Calculated properties

Task: estimate the B3LYP result for Cu3Bi6S10I (Pnma, #62) (remark: it relaxed far from the starting structure).
Answer: calculated energy band gap 1.59 eV

Task: estimate the CAM-B3LYP result for CsGeB3O7 (Pna21, #33) (r2SCAN-optimized structure).
Answer: calculated energy band gap 9.90 eV
Measurements on it find a band gap of 5.76 eV.

Task: estimate the LC-ωPBE result for InGdBa2Se5 (Cmc21, #36) (lattice parameters and atomic positions from r2SCAN+rVV10).
Answer: calculated energy band gap 6.63 eV
Experiment gives it a band gap of 2.24 eV (diffuse reflectance).

Task: estimate the PBEsol result for CoCO3 (R-3c).
Answer: calculated energy band gap 0.07 eV

Q: What does optB86b-vdW give for Zr2La2O7 pyrochlore?
A: The calculated energy band gap is 3.97 eV.

Task: estimate the HISS result for jalpaite (CuAg3S2) (r2SCAN-optimized structure).
Answer: calculated energy band gap 1.38 eV
In experiments on it, the band gap is 1.05 eV (jalpaite, 298 K, direct).

Q: What does HSEsol give for monoclinic CrCl3?
A: The calculated energy band gap is 3.92 eV.
Measurements on CrCl3 (C2/m) find an optical gap of 3.1 eV (monoclinic layered, optical transmission).

Task: estimate the r²SCANh result for IrS2 (Pnma, #62).
Answer: calculated energy band gap 1.23 eV
As measured, it has an optical gap of 0.9 eV (orthorhombic, polycrystal, p-type).